Calculated properties

We ran DFT-HSE06 on Ni4N (Pm-3m) (+2.4% biaxial strain in the (001) plane, other dimensions held) and found that its mean in-plane stress σ∥ (positive = tensile) is 8.224 GPa.
When Pd (Fm-3m) is measured, the volume is 14.71 Å³/atom (diffraction). We ran LAK on Pd (Fm-3m) and found that its volume is 16.4 Å³/atom.
We ran DSH on tetragonal NaMg2AlS4 (#121) (+2.4% (100) biaxial strain, out-of-plane dimension fixed) and found that its computed bandgap energy is 5.23 eV.
We ran DFT-PBEsol on tetragonal KSe8 (#119) and found that its formation energy is -0.07 eV atom⁻¹.
We ran optB88-vdW on rhombohedral CsClF6 (#148) ((0001)-plane biaxial strain: -1.6%) and found that its volume is 16.2 Å³/atom.
When rhombohedral Cs2SrS2O8 (#166) is calculated with DFT-PBEsol (remark: doubtful), the harmonic average of the effective mass of holes over crystal directions is 7.921 m0.
When orthorhombic Ba3SrPt4Ni4 (#25) is calculated with DFT (LDA) (remark: doubtful: it includes the strain energy of another functional's geometry), the formation energy is -0.43 eV atom⁻¹.
When orthorhombic Ti5VNiPd (#25) ((100)-plane biaxial strain: +3%) is calculated with DFT-r2SCAN, the a-axis length is 4.822 angstrom, the unit-cell edge length b is 5.110 angstrom, the cell length c is 5.036 angstrom, the theoretical density is 6.095 g/cm3, the avg. NN distance rNN is 2.510 angstrom and the minimum distance from Ti to its nearest neighbors is 2.385 angstrom.
When trigonal MoNb3C2N2 (#156) is calculated with DFT-r2SCAN, the intrinsic resistivity at 300 K is 28.2 micro-ohm cm.
We ran DFT-r2SCAN on cubic Cs4IF3 (#221) and found that its volume is 39.6 Å³/atom.
We ran DFT-HSE06 on hexagonal Ti4ZnInO2 (#187) ((10-10)-plane biaxial strain: +2.4%) (remark: without LO-TO splitting) and found that its highest-frequency Γ mode without LO–TO splitting is 485 1/cm.
We ran r²SCAN+rVV10 on h-boron nitride (#194) ([1-100]–[0001] shear strain: +4.5%) and found that its avg. NN distance rNN is 1.444 angstrom, its minimum distance from B to its nearest neighbors is 1.444 angstrom and its longest B bond length in the first coordination shell is 1.444 angstrom.
When orthorhombic Al5Sb3Te3 (#25) is calculated with DFT-HSE06, the formation energy is -0.41 eV atom⁻¹.
We ran rev-vdW-DF2 on RbScO2 (P63/mmc) (at 6 GPa) and found that its lowest ω_opt(Γ) (< 0 if imaginary) is 79.41 1/cm.
When tetragonal LuSbS (#139) is calculated with MACE-MPA-0 (machine-learned potential), the volume is 23.3 Å³/atom.
We ran PET-MAD-S 1.6 (machine-learned potential) on rhombohedral Cd4N2BrI (#166) and found that its formation energy is -0.03 eV atom⁻¹.
We ran PET-OMat-S+D3(BJ) (machine-learned potential) on tetragonal MgHgZn2Te4 (#121) and found that its GH is 16.73 GPa, its E_Hill is 44.41 GPa, its elastic modulus C11 is 54.62 GPa, its elastic modulus C12 is 36.00 GPa, its elastic modulus C13 is 36.22 GPa and its elastic modulus C33 is 59.78 GPa.
When rhombohedral Sb2S2Se (#166) (-2.25% (0001) biaxial strain, out-of-plane dimension fixed) is calculated with PET-MAD-S 1.6+D3(BJ) (machine-learned potential) (remark: without LO-TO splitting), the highest-frequency Γ mode without LO–TO splitting is 303 1/cm.
We ran HSE06@PBE on trigonal CaZn2P2 (#164) (+3% (0001) biaxial strain, out-of-plane dimension fixed) and found that its computed bandgap energy is 1.45 eV.
When monoclinic Si2SSe3 (#5) is calculated with PBEsol0, the computed bandgap energy is 4.02 eV.
We ran DFT-r2SCAN on orthorhombic Si2GeSn (#42) and found that its volume is 25.4 Å³/atom.
We ran DFT-PBEsol on Sc2GeS (R-3m) and found that its formation energy is -1.41 eV atom⁻¹.
We ran DD-RSH-CAM on rhombohedral LuKO2 (#166) and found that its computed min. direct gap is 3.567 eV.
We ran PET-OMat-S (machine-learned potential) on tetragonal GaAl2N3 (#119) and found that its isotropic average of the lattice thermal conductivity tensor at room temperature is 112.2 W/(m K), its κph(300 K) perpendicular to the c axis is 130.9 W/(m K) and its average lattice thermal conductivity of the isotopically pure crystal at room temperature is 117.5 W/(m K).